BaHg4Sr2 [Immm, no. 71]
functional: TM
electronic DOS in a window of about ±0.2 eV centered on the Fermi energy: 0.815 states/eV per atom

Ti4CoPt [P4/mmm]
functional: PBEsol
electronic DOS in a window of about ±0.2 eV centered on the Fermi energy: 0.704 states/eV per atom
degree of spin polarisation around EF: -2.03 %
G_Hill: 65.74 GPa
aggregate Young's modulus Y (VRH): 174.3 GPa
single-crystal elastic constant C11: 241.9 GPa
single-crystal elastic constant C12: 125.9 GPa

Fe2ZrGe2 [I4/mmm], on the lattice of Fe2ZrSi2
functional: LDA
electronic DOS in a window of about ±0.2 eV centered on the Fermi energy: 0.797 states/eV per atom

AlCoPtTi [I-4m2, no. 119]
functional: SOGGA11
electronic DOS in a window of about ±0.2 eV centered on the Fermi energy: 0.577 states/eV per atom
average Fermi velocity: 2.163 10⁵ m/s

CoInPd4 [Pm, no. 6]
functional: r2SCAN
electronic DOS in a window of about ±0.2 eV centered on the Fermi energy: 0.717 states/eV per atom
degree of spin polarisation around EF: -38.96 %
maximum local spin moment: 2.097 Bohr magnetons

Mo4N4Nb [I4/m, no. 87]
functional: optB88-vdW
electronic DOS in a window of about ±0.2 eV centered on the Fermi energy: 0.339 states/eV per atom

Ba2NdRuO6 [Fm-3m]
functional: SOGGA11
remark: doubtful
electronic DOS in a window of about ±0.2 eV centered on the Fermi energy: 0.963 states/eV per atom
maximum local spin moment: 2.250 Bohr magnetons
experiment: Ba2NdRuO6 (P21/c): ordered moment = 2.3 μB (powder, for Nd, 7 K, neutron diffraction)

W3Ir [Pm-3n], on the lattice of V3Ir
functional: PBEsol
electronic DOS in a window of about ±0.2 eV centered on the Fermi energy: 0.759 states/eV per atom